Computed values

orthorhombic ZnGeN₂ (zinc germanium nitride) [Ima2, no. 46] by DFT-PBEsol -> unit-cell edge length a 5.511 Å, lattice parameter b 7.375 Å, lattice constant c 5.260 Å, ρ 5.158 g/cm^3, average nearest-neighbor distance 1.856 Å, shortest interatomic distance involving Zn 1.922 Å
Y2AlSi2 [Immm], +1.5% biaxial strain in the (001) plane by PET-OMat-S (machine-learned potential) -> mean atomic volume 20.9 A^3/atom; vs measured: unstrained Y2AlSi2 (Immm): volume = 20.17 Å³/atom (diffraction)
cubic Ag2O [Pn-3m], -0.8% biaxial strain in the (110) plane by MACE-MPA-0+D3(BJ) (machine-learned potential) -> mean atomic volume 18.1 A^3/atom; vs measured: unstrained Ag2O (Pn-3m): volume = 17.50 Å³/atom (diffraction)
orthorhombic GeSiO₄ [Cmmm, no. 65], (001)-plane biaxial strain: +1% by DFT-PBEsol -> total energy per atom referenced to zero strain 2.032 meV atom⁻¹, mean biaxial stress (tension positive) 4.172 GPa
tetragonal Zr₂GeSiO₈ [I4̄, no. 82], ε_[100] = -0.8%, uniaxial by rigid-ion Morse (force field) -> total energy per atom referenced to zero strain 0.759 meV atom⁻¹, uniaxial stress (tension positive) -2.972 GPa
rhombohedral ZrSiC₂ [R3m, no. 160] by hybrid DFT (HSE06) -> calculated VBM–CBM gap 1.70 eV
Ti2CuAl3 [Cm], -1.5% biaxial strain in the (010) plane by DFT-PBE -> density of electronic states g(E) within roughly 0.2 eV on either side of the Fermi level 0.736 states/eV per atom
YAlN2 [R-3m] by DFT (LDA) -> bulk modulus K 205 GPa
monoclinic WMoSSe₃ [Cm, no. 8] by PBE+D3(BJ) (remark: doubtful) -> electron effective mass 0.53 mₑ
tetragonal ScZnTlC₂ [P4̄m2, no. 115] by DFT-PBE (remark: doubtful) -> density of electronic states g(E) within roughly 0.2 eV on either side of the Fermi level 0.216 states/eV per atom
orthorhombic SnSi₇ [Amm2, no. 38] by DFT (LDA) -> ΔEf 0.07 eV per atom
monoclinic MgZn₄CdTe₆ [C2, no. 5] by MACE-MPA-0 (machine-learned potential) -> arithmetic mean of the Voigt and Reuss shear moduli 17.03 GPa, Hill-averaged Young's modulus 44.98 GPa